Mg2BiN [R-3m] by HSE12+SOC => calculated band gap 0.00 eV
CuPN2 [I-42d], +2.25% uniaxial strain along [110] by HSE06 hybrid DFT => calculated band gap 3.30 eV
PtNi2Al [I-4m2] by LDA (VWN) => calculated band gap 0.00 eV
NaCd2GaO4 [I-42m], on the lattice of AgCd2GaO4 by HSE06 hybrid DFT => calculated band gap 2.45 eV
Mo1 O6 Zn3 [R-3] by r2SCAN meta-GGA => calculated band gap 2.00 eV
Ag1 Cu8 [I4/mmm], +1.6% (001) biaxial strain by HSE06 hybrid DFT => calculated band gap 0.00 eV
MnPbAl2 [I4/mmm], on the lattice of MnGaAl2 by HSE06 hybrid DFT => calculated band gap 0.00 eV
Ca1 Sr1 Te2 [R-3m] by DD-RSH-CAM => calculated band gap 2.67 eV
Al5 Cu4 Pt1 [P4/mmm], cell parameters taken from Ir4PtAl5 by HSE06 hybrid DFT => calculated band gap 0.00 eV
Al5 As2 P3 [Imm2], under an applied pressure of 4 GPa by TPSSh => calculated band gap 1.93 eV
InAg6Al [P4/mmm] by DFT (PBEsol) => calculated band gap 0.00 eV
Al1 Ge1 Pt5 [P4/mmm] by optB88-vdW => calculated band gap 0.00 eV
Zr2N2S [P-3m1], -1.6% uniaxial strain along [0001] by M06-2X => calculated band gap 4.01 eV [observed: Zr2N2S (P63/mmc): optical gap 2.9 eV (film, nanostructure, 99 nm, ellipsometry)]
Al1 As4 B1 Ga2 [I-42m], cell parameters taken from Ga2AlBP4 by HSE06 hybrid DFT => calculated band gap 1.41 eV
InGa3AlP5 [R3m] by HSE06 hybrid DFT => calculated band gap 1.96 eV
In4 P5 Y1 [I-4m2] by HSE06 hybrid DFT => calculated band gap 1.40 eV